DFT results

With r2SCAN+U, we obtain for tetragonal Li6CrF8 (I4/mmm) (remark: the magnetic order is undecided) a highest magnetic moment on any atom of 3.08 μB, a magnetic polarization J of 0.33 T and an energetic preference for ferromagnetism over the lowest-lying alternative ordering of 0.0 meV per magnetic atom.
Calculations on orthorhombic EuTa2WS6 (Amm2) with DFT-r2SCAN (remark: the magnetic order is undecided) yield a highest magnetic moment on any atom of 6.80 μB and an energetic preference for ferromagnetism over the lowest-lying alternative ordering of 0.0 meV per magnetic atom.
Calculations on AgCuO2 (P2/m) with r2SCAN+U yield a highest magnetic moment on any atom of 0.58 μB, a magnetic polarization J of 0.00 T, a Fermi-level spin polarization magnitude of 0.00 % and an energetic preference for ferromagnetism over the lowest-lying alternative ordering of -13 meV per magnetic atom.
With DFT-r2SCAN, we obtain for monoclinic La4TiV4O15 (C2/c) a highest magnetic moment on any atom of 1.09 μB, a magnetic polarization J of 0.00 T and an energetic preference for ferromagnetism over the lowest-lying alternative ordering of -7 meV per magnetic atom.
Calculations on Be19CrO20 (P-3m1) with r2SCAN+U yield a highest magnetic moment on any atom of 2.91 μB, a magnetic polarization J of 0.00 T, a Fermi-level spin polarization magnitude of 0.00 % and an energetic preference for ferromagnetism over the lowest-lying alternative ordering of -352 meV per magnetic atom.
Calculations on monoclinic CuBe4O5 (C2) with r2SCAN+U (remark: the magnetic order is undecided) yield a highest magnetic moment on any atom of 0.70 μB, a magnetic polarization J of 0.15 T and an energetic preference for ferromagnetism over the lowest-lying alternative ordering of 0.0 meV per magnetic atom.
With DFT-r2SCAN, we obtain for tetragonal Ca2CuN2 (I4/mmm) (remark: the magnetic order is undecided) a highest magnetic moment on any atom of 0.27 μB, a magnetic polarization J of 0.15 T, a Fermi-level spin polarization magnitude of 80 % and an energetic preference for ferromagnetism over the lowest-lying alternative ordering of 1 meV per magnetic atom.
Calculations on tetragonal Pb2TiVO6 (I4mm) with r2SCAN+U yield a highest magnetic moment on any atom of 0.71 μB, a magnetic polarization J of 0.00 T and an energetic preference for ferromagnetism over the lowest-lying alternative ordering of -6 meV per magnetic atom.
With r2SCAN+U, we obtain for orthorhombic NiGeO3 (Pbca) a highest magnetic moment on any atom of 1.71 μB, a magnetic polarization J of 0.00 T and an energetic preference for ferromagnetism over the lowest-lying alternative ordering of -3 meV per magnetic atom.
Calculations on tetragonal MnPd6Tl (I4mm) with DFT-r2SCAN (remark: the magnetic order is undecided) yield a highest magnetic moment on any atom of 4.22 μB, a magnetic polarization J of 0.47 T, a Fermi-level spin polarization magnitude of 47 % and an energetic preference for ferromagnetism over the lowest-lying alternative ordering of -1 meV per magnetic atom.
Calculations on cubic ZrCu (Pm-3m) with DFT-r2SCAN yield a highest magnetic moment on any atom of 0.41 μB, a magnetic polarization J of 0.26 T, a Fermi-level spin polarization magnitude of 3 % and an energetic preference for ferromagnetism over the lowest-lying alternative ordering of 13 meV per magnetic atom.
Calculations on CrV(BO3)2 (R-3) with r2SCAN+U yield a highest magnetic moment on any atom of 2.50 μB, a magnetic polarization J of 0.66 T and an energetic preference for ferromagnetism over the lowest-lying alternative ordering of 7 meV per magnetic atom.
With DFT-r2SCAN, we obtain for trigonal Nb6V3O11 (P-3m1) a highest magnetic moment on any atom of 2.03 μB, a magnetic polarization J of 0.00 T and an energetic preference for ferromagnetism over the lowest-lying alternative ordering of -193 meV per magnetic atom.
In experiments on Fe3Al (Fm-3m), the ordered moment is 1.5 μB (for Fe) and the saturation magnetisation is 1.4 T. With DFT-r2SCAN, we obtain for Fe3Al (Fm-3m) a highest magnetic moment on any atom of 2.64 μB, a magnetic polarization J of 1.79 T, a Fermi-level spin polarization magnitude of 71 % and an energetic preference for ferromagnetism over the lowest-lying alternative ordering of 121 meV per magnetic atom.
With DFT-r2SCAN, we obtain for tetragonal Mn2Co (I4/mmm) a highest magnetic moment on any atom of 3.41 μB, a magnetic polarization J of 0.00 T, a Fermi-level spin polarization magnitude of 0.00 % and an energetic preference for ferromagnetism over the lowest-lying alternative ordering of -180 meV per magnetic atom.
With r2SCAN+U, we obtain for triclinic NaAgCu2O4 (P-1) a highest magnetic moment on any atom of 0.64 μB, a magnetic polarization J of 0.00 T and an energetic preference for ferromagnetism over the lowest-lying alternative ordering of -24 meV per magnetic atom.